formula & space group & system & functional & remark & result & measured \\
\hline
Hf$_5$In & P-62m, No. 189 & - & DFT (PBEsol) & - & room-temperature resistivity 85.9 μΩ·cm & - \\
Ta$_2$ZnGa$_3$ & R-3m, No. 166 & - & PET-MAD-S 1.6 (machine-learned potential) & - & bulk modulus 164 GPa & - \\
YTiCu2 & P4/mmm & - & PBEsol+SOC & - & net spin moment 0.17 μ_B/atom & - \\
Ga$_2$In$_2$AlN$_5$ & R-3m, No. 166 & - & HSE06 hybrid DFT & - & calculated E$_g$ 2.32 eV & - \\
Fe$_6$Ga$_2$C & P4/mmm, No. 123 & - & MACE-MPA-0 (machine-learned potential) & - & heat of formation -0.10 eV/atom & - \\
MgCd$_4$ZnSe$_6$ & P3m1, No. 156 & - & GLLB-SC & - & conduction-band effective mass 0.13 mₑ & - \\
BeHg$_2$Zn$_2$Se$_5$ & I-4m2, No. 119 & - & HSE06 hybrid DFT & - & calculated E$_g$ 1.35 eV & - \\
RuGa$_3$ & P4$_2$/mnm, No. 136 & - & HSE06 hybrid DFT & - & heat of formation -0.52 eV/atom & - \\
PdFeOTe & P4/nmm, No. 129 & pressure: 3 GPa & HSE06 hybrid DFT & - & density of electronic states g(E) within roughly 0.2 eV on either side of the Fermi level 0.319 states/eV per atom; spin polarisation in the vicinity of the Fermi level 1.26 %; maximum site-projected spin moment 3.702 Bohr magnetons & - \\
Sc$_5$In & P-62m, No. 189 & - & DFT (PBEsol) & - & mass per unit volume 4.098 g cm⁻³; nearest-neighbor distance averaged over all atoms 3.129 Å; cell parameter a 5.583 Å; length of lattice vector c 5.097 Å; mean bond length between the Sc site and its 12 nearest neighbours 3.194 Å & - \\
AlBN$_2$ & P-4m2, No. 115 & (110) in-plane biaxial strain of +0.75% & DFT-LDA & - & V/N 8.0 A^3/atom & - \\
BeS & P4/nmm & - & DFT-LDA & - & Γ-point frequency of the computational cell's topmost phonon branch 698.4 cm⁻¹ & - \\
MgPtP & P-6m2, No. 187 & - & SCAN & - & calculated E$_g$ 0.00 eV & - \\
CaSnWO$_6$ & P312, No. 149 & - & r2SCAN meta-GGA & - & conduction-band effective mass 0.77 mₑ & - \\
Sn$_4$Ge$_7$Si & P3m1, No. 156 & (0001) in-plane biaxial strain of -1% & HSE06 hybrid DFT & - & calculated E$_g$ 0.00 eV & - \\
TiV$_2$Ru & F-43m, No. 216 & - & HISS & - & calculated E$_g$ 0.00 eV & - \\
LaScF6 & Fm-3m & - & SevenNet-l3i5 (machine-learned potential) & without LO-TO splitting & maximum zone-center phonon frequency (no LO-TO splitting) 597 cm⁻¹ & - \\
K$_2$PtTe$_2$ & Immm, No. 71 & - & PET-OMAD-S (machine-learned potential) & - & V/N 31.8 A^3/atom & - \\
SrAg$_2$Si$_2$ & I4/mmm, No. 139 & fixed SrAg$_2$Zn$_2$ cell & HSE06 hybrid DFT & - & density of electronic states g(E) within roughly 0.2 eV on either side of the Fermi level 0.304 states/eV per atom & - \\
Sc$_4$TiNbIn$_6$ & I4/mmm, No. 139 & - & DFT (PBEsol) & - & lowest optical-branch frequency at the BZ center (negative for an imaginary mode) 71.70 cm⁻¹ & - \\
antiperovskite Sr3SnO & Pm-3m & +1.6% uniaxial strain along [001], other dimensions held & r2SCAN meta-GGA & - & lowest optical-branch frequency at the BZ center (negative for an imaginary mode) 80.79 cm⁻¹ & - \\
Mg4Co & I4/m & - & WC & - & calculated E$_g$ 0.00 eV & - \\
Zr2Nb2CO3 & Cmmm & - & MACE-MPA-0 (machine-learned potential) & doubtful: it relaxed to a cell whose proportions differ from the given one's by over 8% & G$_{VRH}$ 53.06 GPa; polycrystalline Young's modulus (Hill) 146.8 GPa; polycrystalline Poisson's ratio ν (Hill average) 0.383; longitudinal acoustic velocity (polycrystalline average) 6.151 km s⁻¹; polycrystalline shear wave velocity 2.679 km s⁻¹; Debye temperature from elastic constants 393.2 K & - \\
BaMgOPo & P6$_3$mc, No. 186 & (0001) in-plane biaxial strain of +2% & DFT-LDA & - & V/N 27.7 A^3/atom & - \\
Hf2VCN2 & Cm & - & DFT (PBEsol) & doubtful & room-temperature resistivity 187.2 μΩ·cm & - \\
KIrS$_2$ & R-3m, No. 166 & - & DFT (PBEsol) & - & C13 43.37 GPa; C33 84.52 GPa; C44 36.43 GPa; polycrystalline Poisson's ratio ν (Hill average) 0.261; longitudinal acoustic velocity (polycrystalline average) 4.621 km s⁻¹; polycrystalline shear wave velocity 2.627 km s⁻¹ & - \\
yttrium oxyiodide & R-3m, No. 166 & - & HSE06+D3 & - & V/N 23.6 A^3/atom & - \\
boron subphosphide & R-3m, No. 166 & pressure: 5 GPa & DFT (PBEsol) & without LO-TO splitting & maximum zone-center phonon frequency (no LO-TO splitting) 1090 cm⁻¹ & - \\
SrAg$_2$GeS$_4$ & I222, No. 23 & fixed BaAg$_2$GeS$_4$ cell & v2-sregTM & - & calculated E$_g$ 0.79 eV & unstrained SrAg2GeS4 (tetragonal Ag2BaGeS4 type, I-42m): band gap 1.73 eV (powder, diffuse reflectance) \\
BeHg$_3$SeTe$_3$ & R3m, No. 160 & - & DFT (PBEsol) & without LO-TO splitting & maximum zone-center phonon frequency (no LO-TO splitting) 458 cm⁻¹ & - \\
HfTa$_5$Sn$_2$ & P-4m2, No. 115 & - & mBEEF & - & heat of formation -0.08 eV/atom & - \\
SrMg$_2$Bi$_2$ & I4/mmm, No. 139 & - & DFT (PBEsol) & - & 589 nm reflectivity 51.73 %; index of refraction at 589 nm 4.921; imaginary part of the refractive index at 589 nm 2.391; index of refraction at 193 nm 0.553; imaginary part of the refractive index at 193 nm 1.965 & - \\